Calculated properties

crystal, space group, case, method, remark, highest zone-center phonon frequency [cm-1], lab value
Al2Ga2N3P, Cmm2, -, LDA, without LO-TO splitting, 609, -
LuSbSe, I4/mmm, -, SevenNet-0 (machine-learned potential), without LO-TO splitting, 158, -
Zn2MnBa2Sb2O2, I4/mmm, -, PET-OMat-S (machine-learned potential), without LO-TO splitting, 351, -
Zn3SSe2, I-4m2, -, r²SCAN, without LO-TO splitting, 297, -
ordered ZrTa0.5Nb0.5Ge, Immm, (001) in-plane biaxial strain of +3%, PET-OMat-S (machine-learned potential), without LO-TO splitting, 235, -
InSc2YN4, Cmmm, (001) in-plane biaxial strain of -0.5%, PET-OMAD-S (machine-learned potential), without LO-TO splitting, 630, -
CdK2Br2Cl2, C2/m, "ε_biax = -2.25% in the (001) plane, all other strains zero", r²SCAN, without LO-TO splitting, 240, -
BiGa2Sr, P4/mmm, -, vdW-DF3-opt1, without LO-TO splitting, 150, -
monoclinic Ga2S3, -, "ε = -1.5% along [010], all other strain components zero", PET-OMat-S (machine-learned potential), without LO-TO splitting, 388, "unstrained Ga2S3 (Cc): highest zone-centre phonon = 407 cm⁻¹ (powder, Raman scattering)"
SnBr2, C2/m, "+1.5% uniaxial strain along [100], other dimensions held", r²SCAN+rVV10, without LO-TO splitting, 165, -
NiGe, P4/nmm, -, r²SCAN, without LO-TO splitting, 287, -
Ta3TiC2Sn2, P3m1, -, GGA-PBEsol, without LO-TO splitting, 680, -
NbTi3N2, Imm2, -, GGA-PBEsol, without LO-TO splitting, 659, -
VRbTe3, C222_1, using the CsVTe3 cell parameters, MACE-MPA-0 (machine-learned potential), doubtful: it relaxed to a cell whose proportions differ from the given one's by over 8%; without LO-TO splitting, 238, -
SnCuAuMg, F-43m, -, r²SCAN, without LO-TO splitting, 204, -
2H-GaAs, -, -, GGA-PBEsol, without LO-TO splitting, 264, "GaAs (P63mc): highest zone-centre phonon = 267 cm⁻¹ (nanostructure, Raman scattering at room temperature)"